DFT results

## 1T-TiSe2 (P-3m1)
rev-vdW-DF2 results
average DOS within approximately ±0.2 eV of the Fermi level: 0.335 states/eV per atom
Fermi velocity averaged over the Fermi surface: 3.756 10⁵ m/s
G$_{Hill}$: 27.09 GPa
Hill-averaged Young's modulus: 66.10 GPa
single-crystal elastic constant C11: 112.7 GPa
single-crystal elastic constant C12: 25.01 GPa
experiment: C11 120 GPa, C12 42 GPa

## Pd$_{2}$AgSb (P4/mmm, tetragonal)
optPBE-vdW results
average DOS within approximately ±0.2 eV of the Fermi level: 0.393 states/eV per atom
Fermi velocity averaged over the Fermi surface: 6.637 10⁵ m/s

## NbO (Pm-3m), +1.5% uniaxial strain along [111]
r2SCAN results
average DOS within approximately ±0.2 eV of the Fermi level: 0.339 states/eV per atom
strain energy: 2.571 meV atom⁻¹
uniaxial stress (tension positive): 4.586 GPa

## Nb$_{3}$Mo$_{3}$SnGe (R3, rhombohedral)
r²SCAN+rVV10 results
average DOS within approximately ±0.2 eV of the Fermi level: 0.377 states/eV per atom

## Cs$_{2}$TcF$_{6}$ (P-3m1, trigonal), applied [1-100]–[0001] shear of +1.5%
r²SCAN-L results
remark: doubtful: the average over energy may be far from the value at the Fermi level itself, and can even change the other way
average DOS within approximately ±0.2 eV of the Fermi level: 1.829 states/eV per atom

## AlW$_{7}$ (P4/mmm, tetragonal)
TPSS results
average DOS within approximately ±0.2 eV of the Fermi level: 0.569 states/eV per atom

## TiNi2Si6 (P-3m1), -1% biaxial strain in the (0001) plane
LDA results
average DOS within approximately ±0.2 eV of the Fermi level: 0.397 states/eV per atom

## Zr$_{3}$Co$_{2}$Cu (P4/mmm, tetragonal), (001) biaxial strain, ε = +0.5%
r2SCAN results
average DOS within approximately ±0.2 eV of the Fermi level: 0.911 states/eV per atom
strain energy: 0.296 meV atom⁻¹
mean in-plane stress σ$_{∥}$ (positive = tensile): 1.036 GPa